When Ge2BiSbS5 (space group Cm) is calculated with GGA-PBEsol, the volume per atom is 23.1 Å³ per atom.

We ran SevenNet-l3i5+D3(BJ) (machine-learned potential) on cubic SrHfO₃ (space group Pm3̄m) and found that its volume per atom is 14.0 Å³ per atom.

When PbSi3C4 (space group Amm2) (Imm2 order) is calculated with GGA-PBEsol, the volume per atom is 12.1 Å³ per atom.

When Lu₂IrCoC₂ (space group Pmmm) is calculated with GGA-PBE, the volume per atom is 15.0 Å³ per atom.

When BVO₄ (space group I4̄) (-0.8% [110] uniaxial strain) is calculated with PET-MAD-S 1.6 (machine-learned potential), the volume per atom is 13.4 Å³ per atom.

We ran PBE+D3(BJ) on InGa₃Se₃S (space group P3m1) ((0001) biaxial strain, ε = -0.8%) and found that its volume per atom is 24.4 Å³ per atom.

We ran GGA-PBE on wurtzite ZnS and found that its volume per atom is 20.2 Å³ per atom. In the lab, it shows a volume of 19.81 Å³/atom (diffraction).

When GaAlBN₃ (space group P3m1) (pressurized to 5 GPa) is calculated with GGA-PBEsol, the volume per atom is 9.1 Å³ per atom.

When Ag₂Nb₈O₂₁ (space group C2/m) is calculated with GGA-PBEsol, the volume per atom is 11.2 Å³ per atom.

We ran GGA-PBEsol on InAuSb₂ (space group P3m1) and found that its volume per atom is 31.0 Å³ per atom.

We ran PET-OMAD-S+D3(BJ) (machine-learned potential) on AgBiO₂ (space group Pmc2₁) ((001) biaxial strain, ε = -1%) (remark: doubtful: it relaxed to a cell whose proportions differ from the given one's by over 8%) and found that its volume per atom is 14.3 Å³ per atom.

When Mo₅CrN₆ (space group C2/m) is calculated with GGA-PBEsol, the volume per atom is 9.5 Å³ per atom.

We ran GGA-PBE on Fe (space group Fm3̄m) (remark: doubtful) and found that its volume per atom is 10.3 Å³ per atom. Experiment gives Fe (Fm-3m) a volume of 11.58 Å³/atom (diffraction).

When Nb5C2N3 (space group R-3m) (-0.5% biaxial strain in the (10-10) plane) is calculated with PET-MAD-S 1.6 (machine-learned potential), the volume per atom is 11.1 Å³ per atom.

When SiIn (space group I-4m2) is calculated with PW91, the volume per atom is 22.1 Å³ per atom.

We ran GGA-PBE on Cd₄Hg₂STe₅ (space group P3m1) (-2% [0001] uniaxial strain) and found that its volume per atom is 34.5 Å³ per atom.

We ran GGA-PBEsol on hexagonal GaN and found that its volume per atom is 11.4 Å³ per atom. When it is measured, the volume is 11.52 Å³/atom (diffraction).

We ran r²SCAN on Pb₅Ge₁₁ (space group P3m1) and found that its volume per atom is 28.3 Å³ per atom.

When ReCuPt4Ga2 (space group R-3m) is calculated with PET-OMat-S (machine-learned potential), the volume per atom is 15.1 Å³ per atom.

When PtPdSi₂ (space group Pmn2₁) (-1% [100] uniaxial strain) is calculated with MACE-MPA-0 (machine-learned potential), the volume per atom is 14.9 Å³ per atom.

When 2H-NbSe₂ ((0001) biaxial strain, ε = +1%) is calculated with r2SCAN+D3(BJ), the volume per atom is 22.0 Å³ per atom. In experiments on unstrained NbSe2 (P63/mmc), the volume is 21.44 Å³/atom (diffraction).

When Sc2InN3 (space group C2/m) is calculated with PET-OMAD-S (machine-learned potential), the volume per atom is 11.6 Å³ per atom.

When Mn3Fe3Sn2N2 (space group P-4m2) is calculated with GGA-PBE, the volume per atom is 12.0 Å³ per atom.

We ran r²SCAN on Sn₃SSe₂ (space group Immm) and found that its volume per atom is 26.2 Å³ per atom.